We ran PBEsol on TiAu4 (space group I4/m) (-3% uniaxial strain along [110]) and found that its volume is 16.4 Å³ per atom.

When ZrPt7 (space group Fm-3m) (uniaxial strain ∥ [111]: +1.5%) is calculated with r2SCAN, the volume is 15.9 Å³ per atom.

When KYbBr3 (space group Pm-3m) (+1.5% biaxial strain parallel to (111)) is calculated with GAM, the volume is 37.8 Å³ per atom.

When Hf2CTe (space group P63/mmc) is calculated with PET-MAD-S 1.6 (machine-learned potential), the volume is 17.4 Å³ per atom.

When CaCuAs (space group P63/mmc) is calculated with SevenNet-l3i5 (machine-learned potential), the volume is 20.1 Å³ per atom.

When Hf3InO (space group Cmcm) is calculated with MACE-MPA-0 (machine-learned potential), the volume is 17.6 Å³ per atom.

We ran PBEsol on Mn6NiBi2 (space group P-62m) and found that its volume is 16.2 Å³ per atom.

When Fe7Co5PtNi (space group P4mm) is calculated with EAM (force field), the volume is 11.5 Å³ per atom.

When Lu4ScCd5 (space group P4/mmm) is calculated with r2SCAN, the volume is 23.8 Å³ per atom.

We ran r2SCAN+D3(BJ) on C2H6N4Se2 (space group P21/c) and found that its volume is 11.3 Å³ per atom.

We ran PBEsol on PbSn2Be2Te5 (space group I4mm) and found that its volume is 27.4 Å³ per atom.

When cesium lithium tungstate (space group I-4) is calculated with PBEsol, the volume is 21.7 Å³ per atom.

When NbCoNi2Si5 (space group Imm2) is calculated with PET-OMat-S (machine-learned potential), the volume is 13.9 Å³ per atom.

We ran r2SCAN on SrCaSSe (space group R3m) and found that its volume is 26.9 Å³ per atom.

When Y3Cd2Al7 (space group R-3m) is calculated with vdW-DF2, the volume is 21.4 Å³ per atom.

When V3Si2C2N3 (space group R3m) is calculated with r2SCAN (remark: doubtful), the volume is 8.9 Å³ per atom.

When Ta5Mn4Ir (space group P4/mmm) is calculated with r2SCAN, the volume is 14.5 Å³ per atom.

When Sr2YVO6 (space group P21/c) (under 8 GPa pressure) is calculated with PBEsol, the volume is 12.4 Å³ per atom.

We ran HSE12s on MnGaAl2 (space group I4/mmm) (remark: doubtful) and found that its volume is 16.6 Å³ per atom.

We ran EAM (force field) on Mo3Au (space group Pm-3n) and found that its volume is 16.6 Å³ per atom.

When Rb2CoF4 (space group I4/mmm) (alternating spin-up and spin-down (110) planes) is calculated with PBEsol, the volume is 16.5 Å³ per atom.

When AlGaO3 (space group C2/c) (-1.6% biaxial strain parallel to (001)) is calculated with r2SCAN, the volume is 9.6 Å³ per atom.

When ordered SrTe0.25Se0.75 (space group Imma) is calculated with r2SCAN, the volume is 32.7 Å³ per atom.

We ran HSEsol on Co2Ag2Cu3 (space group Cm) (remark: doubtful) and found that its volume is 13.3 Å³ per atom.

We ran vdW-DF3-opt1 on Ti2Ag (space group I4/mmm) and found that its volume is 16.7 Å³ per atom.

When Sr2Ge3Se8 (space group C2/m) is calculated with PET-OMAD-S (machine-learned potential), the volume is 26.1 Å³ per atom.

We ran r2SCAN on Li14P2N6O3 (space group P-3) (+1.2% biaxial strain parallel to (0001)) and found that its volume is 8.9 Å³ per atom.

We ran PET-OMAD-S (machine-learned potential) on Sn4Ge4SeSTe6 (space group Pm) (+1% biaxial strain parallel to (001)) and found that its volume is 27.2 Å³ per atom.

When NiIr2Si2 (space group P-3m1) is calculated with HSE06, the volume is 13.3 Å³ per atom.

When MnNi5Ga6 (space group Immm) (+2% biaxial strain in the (001) plane) is calculated with PET-OMat-S (machine-learned potential) (remark: not the ground state), the volume is 12.7 Å³ per atom.

We ran PBEsol on Cs4RbKSb2 (space group P-62m) and found that its volume is 49.7 Å³ per atom.

When Mo6Co7 mu phase is calculated with EAM (force field), the volume is 13.6 Å³ per atom. Experimentally, Mo6Co7 (R-3m) has a volume of 12.90 Å³/atom (diffraction).